Computed values

According to r2SCAN meta-GGA, In5 Ni2 Sc4 (space group P2/m) has a cell volume per atom of 20.3 Å^3/atom.

According to r2SCAN+rVV10, Ac3 Br1 N3 (space group R$\bar{3}$) has a cell volume per atom of 26.4 Å^3/atom.

According to r2SCAN meta-GGA, Ga3 Ir1 Mg1 (space group P2$_{1}$/m) has a cell volume per atom of 16.9 Å^3/atom.

At the r2SCAN meta-GGA level, SrCrU2N5 (space group Immm) shows a cell volume per atom of 13.4 Å^3/atom.

According to r2SCAN+rVV10, C$_{6}$H$_{5}$IN$_{2}$O$_{2}$ (space group P$\bar{1}$) has a cell volume per atom of 11.3 Å^3/atom. When it is measured, the volume is 11.78 Å³/atom (120 K, diffraction).

According to r2SCAN meta-GGA, Nb14 Sn1 Ti1 (space group P4/mmm) has a cell volume per atom of 18.2 Å^3/atom.

According to r2SCAN meta-GGA, Nd4Si2O7S3 (space group I41/amd) has a cell volume per atom of 15.9 Å^3/atom.

At the r2SCAN meta-GGA level, Co6 Pt1 Y12 (space group Im$\bar{3}$) shows a cell volume per atom of 23.3 Å^3/atom.

At the r2SCAN meta-GGA level, Al1 At1 Ca1 O6 (space group P$\bar{3}$1c) shows a cell volume per atom of 12.9 Å^3/atom.

At the r2SCAN+U level, Cl4 Li2 V1 (space group Cmmm) shows a cell volume per atom of 19.4 Å^3/atom.

At the r2SCAN meta-GGA level, Co5Pt (space group Cmmm) shows a cell volume per atom of 11.7 Å^3/atom.

According to r2SCAN meta-GGA, Al1 In5 Mg4 (space group P4/m) has a cell volume per atom of 22.5 Å^3/atom.

At the r2SCAN meta-GGA level, Nb2 O23 Rb4 Si8 (space group P$\bar{1}$) shows a cell volume per atom of 14.8 Å^3/atom.

At the r2SCAN meta-GGA level, CaZrZn (space group I4/mmm) shows a cell volume per atom of 25.0 Å^3/atom.

At the r2SCAN meta-GGA level, Ga5 Sr5 Zn2 (space group C2/m) shows a cell volume per atom of 28.2 Å^3/atom.

At the r2SCAN meta-GGA level, Ag6 Ca5 Sc1 (space group Cmmm) shows a cell volume per atom of 24.0 Å^3/atom.

At the r2SCAN meta-GGA level, Cu1 Ga4 Rh1 Y2 (space group Amm2) shows a cell volume per atom of 17.8 Å^3/atom.

At the r2SCAN meta-GGA level, La1 Ni2 Sn2 (space group P4/nmm) shows a cell volume per atom of 20.3 Å^3/atom.

At the r2SCAN+rVV10 level, S1 Se1 Sn1 (space group C2/m) shows a cell volume per atom of 25.1 Å^3/atom.

According to r2SCAN meta-GGA, MgFeIr6 (space group P4/mmm) has a cell volume per atom of 14.1 Å^3/atom.

At the r2SCAN meta-GGA level, Pd3 Sc1 (space group P6$_{3}$/mmc) shows a cell volume per atom of 15.8 Å^3/atom. As measured, Pd3 Sc1 (Pm-3m) has a volume of 15.63 Å³/atom (diffraction).

According to r2SCAN meta-GGA, Nb9 Ta2 (space group C2/m) has a cell volume per atom of 18.0 Å^3/atom.

According to r2SCAN meta-GGA, Pt2AlSi (space group P4mm) has a cell volume per atom of 14.7 Å^3/atom.

At the r2SCAN+U+rVV10 level, I6 Sn2 V1 (space group C2/m) shows a cell volume per atom of 38.4 Å^3/atom.

According to r2SCAN meta-GGA, SrCa2Ga2Al2 (space group R-3m) has a cell volume per atom of 26.0 Å^3/atom.

At the r2SCAN meta-GGA level, Cr4AlSi (space group P4/mmm) shows a cell volume per atom of 12.6 Å^3/atom.

According to r2SCAN meta-GGA, F1 N1 Sr2 (space group R3m) has a cell volume per atom of 19.0 Å^3/atom.

At the r2SCAN+rVV10 level, As2 Se1 Te1 Y4 (space group P2/m) shows a cell volume per atom of 25.4 Å^3/atom.

According to r2SCAN meta-GGA, Co3 Ga1 (space group Fm$\bar{3}$m) has a cell volume per atom of 11.4 Å^3/atom.

At the r2SCAN+rVV10 level, Ba6 Cl1 I3 Sb2 (space group C2/m) shows a cell volume per atom of 41.6 Å^3/atom.

According to r2SCAN+rVV10, C$_{6}$H$_{5}$FN$_{2}$O$_{2}$ (space group P2$_{1}$/c) has a cell volume per atom of 9.2 Å^3/atom. Experimentally, it has a volume of 9.74 Å³/atom (120 K, diffraction).

At the r2SCAN meta-GGA level, Au2 Sn3 (space group C2/m) shows a cell volume per atom of 25.1 Å^3/atom.